crystal	symmetry	case	functional	calculated direct gap E<sub>g</sub>,dir [eV]	experiment
Pb<sub>8</sub>S<sub>2</sub>Se<sub>3</sub>Te<sub>3</sub>	Pm	-	LDA	0.859	-
KHP<sub>2</sub>O<sub>6</sub>	R32	-	HSE06@PBE	2.070	-
SiCl<sub>3</sub>	C2/m	[010], [100] shear strain component = +2.25%	LDA	4.729	-
LiBaTiBiO<sub>6</sub>	F-43m	at a pressure of 12 GPa	GLLB-SC	2.916	-
Al<sub>4</sub>PAs<sub>3</sub>	Pmm2	+2% biaxial strain parallel to (001)	r²SCAN+D3(BJ)	1.579	-
MgGe2HfO5	P3m1	-	PBE0@PBE	3.300	-
Sr2CaTi3O9	P4/mmm	-	HSE06	3.752	-
defect chalcopyrite cadmium gallium selenide	-	+1% biaxial strain parallel to (110)	HSE06@PBE	2.183	unstrained CdGa2Se4 (thiogallate, I-4): smallest direct gap 2.32 eV (300 K, allowed transition, optical)
Ti3Si3N8	R3	-	PBEsol	1.679	-
SnSSe	P63mc	+1.6% biaxial strain in the (0001) plane	GW (G₀W₀@PBE)	1.446	-
GeSi<sub>5</sub>	I-4m2	-1.5% (110) biaxial strain, out-of-plane dimension fixed	r²SCANh	1.115	-
SbI<sub>3</sub>Cl<sub>8</sub>	P-1	uniaxial strain ε = +0.5% along [100]	HSE06@PBE	1.883	-
α-Si3N4	P31c	+3% biaxial strain in the (0001) plane	HSE06@PBE	5.506	unstrained Si3N4 (P31c): optical gap 5.6 eV (powder, diffuse reflectance edge)
ZrSiO4	P21/m	-	PBE	4.149	-
BaCdFeH6	F-43m	-	HSE06	3.022	-
Sn<sub>2</sub>GeSiO<sub>8</sub>	I-4	-	PBE0@PBE	4.096	-
Ga2AlP2As	P3m1	-	GW (G₀W₀@PBE)	1.706	-
cubic zirconium dioxide	Fm-3m	at a pressure of 9 GPa	PBE0	6.288	ZrO2 (monoclinic, P21/c) at ambient pressure: smallest direct gap 5.3 eV (electron energy loss spectroscopy)
Mg<sub>5</sub>Se<sub>4</sub>Te	I-4m2	-	revPBE+D3(BJ)	2.167	-
KAu<sub>3</sub>O<sub>2</sub>	P-3m1	-	PBE	1.844	-
CaSO4	F-43m	-0.5% uniaxial strain along [001]	HSE06@PBE	6.684	-
SiGe	Pm	+0.8% uniaxial strain along [010]	PW91	0.283	-
stishovite (SiO2)	P42/mnm	at 6 GPa	GW (G₀W₀@PBE)	8.152	SiO2 (P42/mnm) at ambient pressure: optical gap 8.75 eV (single crystal, 290 K, optical absorption threshold)
thortveitite-type indium disilicate	-	uniaxially strained by +2.4% along [100], zero transverse strain	HSE06@PBE	4.537	-
Ba<sub>2</sub>CaB<sub>2</sub>O<sub>6</sub>	C2/m	-2% biaxial strain parallel to (001)	AM05	4.159	-
KNaGa<sub>2</sub>Te<sub>4</sub>	I422	-	GW (G₀W₀@PBE)	1.448	-
Sc<sub>2</sub>PCl<sub>2</sub>I	-	two-dimensional (2D) nanosheet, biaxial strain ε<sub>∥</sub> = +3%	GLLB-SC	2.576	-
HgZn3Te4	P3m1	-	r²SCAN+D3(BJ)	0.879	-
Hg<sub>2</sub>HfSe<sub>4</sub>	I-4	-	RPBE	1.482	-
SnSi<sub>2</sub>O<sub>6</sub>	C2	-	HSE06	5.250	-
β-tetraphosphorus pentasulfide	-	uniaxial strain ε = +1.5% along [001]	PBE0	4.103	-
Ga<sub>2</sub>SeS	P-3m1	-	LDA (VWN)	0.970	-